Simulation summary

When tetragonal Li2ZnSiSe4 (I-4) is calculated with HSE06, the average volume per atom is 22.8 Å³ per atom. We ran rVV10 on Mo2STe3 (P-3m1) (-2% biaxial strain in the (0001) plane) and found that its average volume per atom is 23.7 Å³ per atom. When BaPbF6 (R-3m) is measured, the volume is 15.08 Å³/atom (diffraction). We ran PET-MAD-S 1.6 (machine-learned potential) on BaPbF6 (R-3) and found that its average volume per atom is 15.1 Å³ per atom. When tetragonal niobium tetrafluoride (I4/mmm) is calculated with LDA, the average volume per atom is 12.1 Å³ per atom. We ran PBEsol on tetragonal AuCd2AlSe4 (I-42m) and found that its average volume per atom is 25.9 Å³ per atom. We ran HSE06 on trigonal InGaTe (P3m1) (+1% strain applied along the [0001] axis) and found that its average volume per atom is 28.4 Å³ per atom. When monoclinic Mg2Ge2PAs3 (C2) is calculated with PBEsol, the average volume per atom is 23.9 Å³ per atom. When orthorhombic MgLa2 (Cmcm) is calculated with r2SCAN, the average volume per atom is 34.0 Å³ per atom. We ran HSEsol+SOC on Zr3CoAu5Al3 (Imm2) and found that its average volume per atom is 16.8 Å³ per atom. Measurements on CaS (Fm-3m) find a volume of 23.03 Å³/atom (diffraction). We ran MS1 on rhombohedral calcium sulfide (R3m) and found that its average volume per atom is 23.9 Å³ per atom. When TiZrIn (P63/mmc) is calculated with HSE06, the average volume per atom is 20.2 Å³ per atom. When B20 PtAl is calculated with vdW-DF3-opt1, the average volume per atom is 14.7 Å³ per atom.